## rhombohedral PdCu3 [R-3m, #166], biaxially strained by -1% in the (111) plane
DFT (PBEsol) results
unit-cell edge length a: 5.117 Å
c-axis length: 6.382 Å

## monoclinic WMo2S3Se3 [Cm, #8], isolated sheet, 2-layer
DFT-LDA results
remark: doubtful
valence band maximum below the vacuum level: 5.1 eV

## InAlPSb [P3m1], (11-20) surface, 4.2 Å film
DFT (PBEsol) results
valence band maximum below the vacuum level: 5.5 eV

## rhombohedral Pt4BiSb7 [R3, #146]
vdW-DF-cx results
remark: doubtful: it includes the strain energy of another functional's geometry
formation energy per atom: -0.3 eV atom⁻¹

## orthorhombic YRe2SiC [Cmcm, #63]
rev-vdW-DF2 results
electronic DOS in a window of about ±0.4 eV centered on the Fermi energy: 0.490 states/eV per atom

## η2-AlCu(100) surface, 15.9 Å thick
MACE-MPA-0 (machine-learned potential) results
E_surf: 1.4 J/m²

## Cs2PbSnCl6 [Fm-3m]
PET-MAD-S 1.6 (machine-learned potential) results
atomic volume: 35 A^3/atom

## zincblende InP(110) surface, 4.2 Å thick
HSE06@PBE results
CBM depth below vacuum: 3.4 eV
experiment: electron affinity = 4.4 eV ((110) face, derived from the photoelectric threshold)

## alpha-GaN(10-10) surface, 8.4 Å thick
HSE06@PBE results
CBM depth below vacuum: 3.9 eV
experiment: electron affinity = 4.06 eV ((10-10) face, scanning tunnelling spectroscopy in vacuum)

## triclinic TaCuAl10 [P-1, #2]
DFT (PBEsol) results
electronic DOS in a window of about ±0.4 eV centered on the Fermi energy: 0.430 states/eV per atom

## orthorhombic Ca2PtZn [Amm2, #38]
DFT (PBE) results
aggregate shear-wave velocity VS: 1.910 km s⁻¹
elastic Debye temperature θD: 217.7 K

## tetragonal Zr2Au(100) surface [I4/mmm, #139], 6.6 Å thick
rev-vdW-DF2 results
work function φ: 3.8 eV